DFT results

When Ba2BiTaO6 (R-3) is measured, the band gap is 3.2 eV (film, 40 nm, optical absorption). At the HSE06@PBE level, rhombohedral double perovskite Ba2BiTaO6 shows a calculated minimum vertical band gap of 3.693 eV.

At the PET-OMAD-S (machine-learned potential) level, C15 HfW2 (-1% uniaxial strain along [111]) shows an E_strain of 1.340 meV atom⁻¹ and a uniaxial tensile stress (negative in compression) of -2.373 GPa.

According to GGA-PBEsol, Hf3MoN4 (space group P-6m2) (remark: without LO-TO splitting) has a top zone-centre optical mode of 635 cm^-1.

At the r²SCAN level, CaCrO4 (space group I41/amd) shows an electron effective mass m* of 1.37 m_e.

According to GGA-PBEsol, fcc Ir (space group Fm-3m) (+5.4% shear strain between [001] and [110]) has a mean nearest-neighbour (NN) spacing of 2.657 Å, a min. Ir–1NN distance of 2.657 Å and a longest Ir bond length in the first coordination shell of 2.760 Å.

According to GGA-PBEsol, InAl2N3 (space group P-3m1) (on the lattice of GaAl2N3) has a calculated bandgap of 3.32 eV.

According to GGA-PBEsol, B3 BeSe (+0.75% uniaxial strain along [111]) has an E_strain of 0.431 meV atom⁻¹ and a uniaxial tensile stress (negative in compression) of 1.163 GPa.

At the GGA-PBEsol level, BeHgS2 (space group R3m) (+3.6% uniaxial strain along [0001]) shows a single-crystal elastic constant C13 of 42.61 GPa, a single-crystal elastic constant C33 of 169.1 GPa, a single-crystal elastic constant C44 of 29.39 GPa, an E_strain of 10.15 meV atom⁻¹, a uniaxial tensile stress (negative in compression) of 4.874 GPa and a Poisson's ratio from the Hill-averaged bulk and shear moduli of 0.297.